First-principles data

DFT-PBEsol run on PbZnTe2 [I4/mcm], at 3 GPa finished: volume = 25.6 Å³/atom
PET-OMAD-S (machine-learned potential) run on Ge2SSe [R-3m] finished: volume = 20.2 Å³/atom
PET-OMAD-S (machine-learned potential) run on Pb5SeTe4 [I4/mmm] finished: volume = 32.5 Å³/atom
r²SCAN+rVV10 run on CdZnSe2 [R3m] finished: volume = 25.3 Å³/atom
RPBE run on anatase TiO2 [I41/amd] finished: volume = 11.9 Å³/atom; vs experimental value: volume = 11.36 Å³/atom (diffraction)
rev-vdW-DF2 run on CdZnSSe [P-6m2] finished: volume = 26.4 Å³/atom
SevenNet-0 (machine-learned potential) run on rock-salt KCl [Fm-3m] finished: volume = 32.3 Å³/atom; vs experimental value: volume = 31.08 Å³/atom (298 K, diffraction)
BLYP+D3(BJ) run on KLaSn2O6 [P4/mmm], +1% biaxial strain in the (110) plane finished: volume = 14.2 Å³/atom
DFT-PBE run on TaNbN [P3m1] finished: volume = 13.7 Å³/atom
DFT-PBEsol run on PbTiO2S [P4/mmm] finished: volume = 15.1 Å³/atom
revTPSS run on zinc-blende SiC finished: volume = 10.3 Å³/atom; vs experimental value: volume = 10.35 Å³/atom (diffraction)
CHGNet 0.3.0 (machine-learned potential) run on LiMg7 [P-6m2], +1% biaxial strain in the (0001) plane finished: volume = 22.8 Å³/atom
DFT-PBE run on rutile MnF2 [P42/mnm] (remark: doubtful: it relaxed to a cell whose proportions differ from the given one's by over 8%) finished: volume = 13.6 Å³/atom; vs experimental value: volume = 13.11 Å³/atom (diffraction)
SevenNet-0 (machine-learned potential) run on TiSiO4 [P2], +2.25% uniaxial strain along [010] finished: volume = 17.1 Å³/atom
DFT (LDA) run on SnGeGaSb3Te8 [Pm] finished: volume = 28.7 Å³/atom
DFT-r2SCAN run on LaTiAl2O6 [R32] finished: volume = 10.2 Å³/atom